compound	symmetry	system	theory	remark	result	lab value
La3RhSn2	Pnma, No. 62	-	r2SCAN+rVV10	-	formation energy -0.9 eV/atom	-
TbAsS	Pnma, No. 62	-	r2SCAN meta-GGA	-	B0 90 GPa	-
Cu2ZnGeS4	Pc	-	r2SCAN meta-GGA	-	theoretical density 4.40 g/cm^3; E_hull (compound itself excluded from the hull) -2 meV atom⁻¹; E_coh per atom 3.67 eV/atom	Cu2ZnGeS4 (orthorhombic wurtz-stannite, Pmn21): density 4.35 g/cm³ (calculated from X-ray cell)
Pd8Pt7TiF48	R-3, No. 148	-	r2SCAN0	-	cell volume per atom 13 A^3/atom	-
Cs2O2	Immm, No. 71	-	HSE06 hybrid DFT	-	calculated minimum direct band gap 3.20 eV	-
Hf2ZrN4	Cmcm, No. 63	-	r2SCANh	-	calculated minimum direct band gap 1.03 eV; calculated E_gap with SO coupling 0.78 eV; theoretical density 10.02 g/cm^3; E_hull (compound itself excluded from the hull) -2 meV atom⁻¹	-
TlYTe2	R-3m	-	r2SCAN+rVV10	-	calculated energy band gap 0.8 eV	-
ilmenite-type CaSnO3	-	-	r2SCAN meta-GGA	-	modulus of rigidity 61 GPa; elastic modulus 160 GPa	CaSnO3 (Pnma): shear modulus 89.3 GPa (powder, ultrasonic interferometry)
Ag2HgSiTe4	I-42m, No. 121	-	r2SCAN+rVV10	-	theoretical density 6.40 g/cm^3; E_hull (compound itself excluded from the hull) 15 meV atom⁻¹; E_coh per atom 2.84 eV/atom	-
BaPtIn6	P4/mmm, No. 123	-	r2SCAN+rVV10	-	formation energy -0.5 eV/atom	-
Nb5Al3	I4/mcm, No. 140	-	r2SCAN meta-GGA	-	elongation of the Wulff shape 1; flatness of the equilibrium crystal habit 1.02; largest {hkl} Wulff area fraction 33 %; mean specific surface energy of the Wulff polyhedron 2.307 J m-2; 5 nm particle formation energy -0.011 eV/atom; sphericity of the equilibrium crystal shape 0.98	-
BiSc3S6	P21/m, No. 11	-	r2SCAN meta-GGA	-	calculated minimum direct band gap 1.86 eV	-
FeGe2	I4/mcm	-	r2SCAN meta-GGA	-	elongation of the Wulff shape 1; flatness of the equilibrium crystal habit 1.16; mean specific surface energy of the Wulff polyhedron 1.084 J m-2; 5 nm particle formation energy 0.223 eV/atom	-
Cd2ZnTe3	Cc	(010) surface	RPBE	relaxed again to a volume 10% larger than its try's	RPBE-calculated hydrogen adsorption energy ΔE_H* 1.69 eV	-
cubic BaZrO3	Pm-3m	-	r2SCAN meta-GGA	-	cell volume per atom 15 A^3/atom	volume 14.73 Å³/atom (diffraction)
Zr2Sn	I4/mcm, No. 140	-	r2SCAN+rVV10	-	formation energy -0.5 eV/atom	-
Sc4Ti3O12	P-1, No. 2	-	G0W0@r2SCAN	-	one-shot GW band gap 4.74 eV	-
SrZn2N2	P-3m1, No. 164	-	r2SCAN meta-GGA	-	cell volume per atom 13 A^3/atom	-
HgV2O6	Pbcn, No. 60	-	HSE06 hybrid DFT	-	calculated minimum direct band gap 3.45 eV	-
ZnAlAsSe	Pmm2	(010) surface	r2SCAN meta-GGA	-	specific surface energy 0.6 J m-2	-
MnCo5Ga4	R-3m, No. 166	-	r2SCAN meta-GGA	-	cell volume per atom 12 A^3/atom	-
Na2ReBr6	P-31m	-	HSE06 hybrid DFT	-	calculated minimum direct band gap 2.83 eV	-
Al32O	P-43m	no spin	r2SCAN meta-GGA	-	theoretical density 2.81 g/cm^3; E_coh per atom 3.68 eV/atom; D(EF) 0.355 per eV per atom	-
Mg2Zr2Ti	I4/mmm, No. 139	-	r2SCAN meta-GGA	-	cell volume per atom 22 A^3/atom	-